First-principles data

YBi2SbS6 (Cm), sheet, 2 layers / HSE06@PBE (remark: doubtful) / electron affinity 4.61 eV
gallium mononitride (10-10), 11.2 Å film / optB88-vdW / electron affinity 4.36 eV [measured: electron affinity 4.06 eV ((10-10) face, scanning tunnelling spectroscopy in vacuum)]
alumotantite (aluminum orthotantalate), (010) slab, 5.6 Å film / AM05 / electron affinity 3.00 eV
perovskite lanthanum scandium oxide (001), 11.3 Å film / GGA-PBEsol / electron affinity 1.93 eV
dibismuth tritelluride (R-3m), nanosheet, 2 layers / PBE0@PBE / electron affinity 4.05 eV [measured: Bi2Te3 (R-3m): electron affinity 5.2 eV]
As2Te3, sheet / HSE06@PBE / electron affinity 3.34 eV
Pb<sub>3</sub>S<sub>2</sub>Se (110) (I4/mmm), 12.2 Å film / HSE06@PBE / electron affinity 3.19 eV
InGaSe<sub>2</sub> (P3m1), nanosheet, 1 layer / HSE06+D3(BJ) (remark: doubtful) / electron affinity 3.89 eV
ZnBi (001) (Pbca), 8.3 Å film / GGA-PBE / electron affinity 3.83 eV
WMoO<sub>4</sub> (Cm), nanosheet, 1 layer / PBE+D3(BJ) / electron affinity 5.40 eV
InGaN<sub>2</sub> (11-20) (P3m1), 6.6 Å film / GGA-PBEsol / electron affinity 4.51 eV
PbSn<sub>2</sub>O<sub>3</sub> (010) (P2<sub>1</sub>/m), 3.9 Å film / HSE06@PBE / electron affinity 3.16 eV
SnGe2SSe2 (P3m1), (11-20) surface, 7.9 Å film / WC / electron affinity 4.02 eV
BaSbBr (Fdd2), (010) surface, 12.8 Å film / LDA / electron affinity 3.58 eV
PbCdSe<sub>2</sub> (100) (Pmn2<sub>1</sub>), 4.0 Å film / GGA-PBEsol / electron affinity 4.16 eV
Al2NP (R3m), (11-20) surface, 6.9 Å film / GGA-PBEsol / electron affinity 3.95 eV
Al<sub>5</sub>N<sub>2</sub>P<sub>2</sub>As (11-20) (R3m), 5.4 Å film / GGA-PBEsol / electron affinity 4.66 eV
Li2O (Fm-3m), (111) surface, 13.2 Å film / PBE+D3(BJ) / electron affinity 0.96 eV
RbLaO<sub>2</sub> (11-20) (R-3m), 7.5 Å film / GGA-PBE / electron affinity 1.18 eV
Zr2SeS3, sheet / HSE06@PBE / electron affinity 4.90 eV
3R-MoSe2 (R3m), sheet, 2 layers / rev-vdW-DF2 (remark: doubtful) / electron affinity 4.14 eV
MgHf<sub>2</sub>O<sub>5</sub> (010) (Cmcm), 10.4 Å film / GGA-PBEsol / electron affinity 3.61 eV
In<sub>2</sub>GaAl<sub>2</sub>As<sub>5</sub> (010) (Cm), 6.2 Å film / GGA-PBEsol / electron affinity 4.82 eV
YScN2 (P4/mmm), (110) surface, 16.6 Å film / GGA-PBE / electron affinity 3.15 eV